formula; space group; system; theory; remark; result; observed
rock-salt ScN; Fm-3m; -; PET-MAD-S 1.6 (machine-learned potential); -; maximum zone-centre phonon frequency ω_max of the modelled cell 522.1 1/cm; -
ordered GaTe0.5Se0.5; R3m; two-dimensional crystal, 3 ML; revPBE+D3(BJ); -; calculated minimum direct energy gap 0.692 eV; GaTe0.5Se0.5 (alloy, monoclinic, C2/m): band gap = 1.8 eV (nanostructure, photoluminescence)
ordered Ge0.25Si0.75; P3m1; neutral Si vacancy (site 7 of 9), cell size N_atoms = 36; TPSS; doubtful; "total spin moment per cell 0.375 μ_B; maximum local spin moment 0.027 μ_B"; -
Re2MoTi; Fm-3m; (110)-oriented surface, 8.8 Å thick film; PET-OMat-S (machine-learned potential); -; surface energy per unit area 2.92 J/m2; -
Al2GaAs3; P3m1; neutral Ga interstitial, 24-atom cell, chemical potentials of the pure elements; PBEsol; doubtful; formation energy 2.51 eV; -
Ta4Sn3CaO14; R-3m; -; SCAN; doubtful: it includes the strain energy of another functional's geometry; ΔE_mix vs. Fd-3m Ca2Ta2O7 and Fd-3m Sn2Ta2O7 -2.774 meV atom⁻¹; -
L10 PtNi; P4/mmm; -; revPBE; -; net magnetization 0.56 μB per atom; Ni0.5Pt0.5 (alloy, Fm-3m): saturation moment per atom = 0.22 μB (average moment per atom)
Fe3C; Pnma; Co substituting for Fe (13-fold site), 1 in 24; PBEsol; -; ΔE_sub 0.05 eV; -
WC-type niobium nitride; -; substitutional O impurity at the N site, 1/18 substitution; MACE-MPA-0 (machine-learned potential); -; ΔE_sub -0.68 eV; -
Ga2InNi6Mn3; P-3m1; (10-10)-oriented surface, 10.8 Å thick film; PBE; -; workfunction 4.29 eV; -
SnMg2Br6; -; neutral Mg vacancy in a sheet, cell size N_atoms = 27; PBE0@PBE; -; CBM depth below vacuum 5.16 eV; -
ordered MgSn0.5Si0.5N2; I-4; neutral N interstitial, cell size N_atoms = 32; LDA; -; maximum displacement of a host atom from its unrelaxed position 0.788 angstrom; -
r-BN; R3m; sheet, 3 layers; rev-vdW-DF2; doubtful; CBM depth below vacuum 1.82 eV; BN (cubic, F-43m): electron affinity = -0.3 eV
TaWC; P3m1; O substituting for C, 1 in 9; PBEsol; -; density of states within about 0.4 eV of the Fermi energy 0.393 states/eV per atom; -
Bi2P2Te3; C2/m; -; PBEsol; -; density of states within about 0.4 eV of the Fermi energy 0.328 states/eV per atom; -
ordered MoAs0.5P0.5; Pmn21; -; PBEsol; -; mean atomic volume 15.0 Å3/atom; -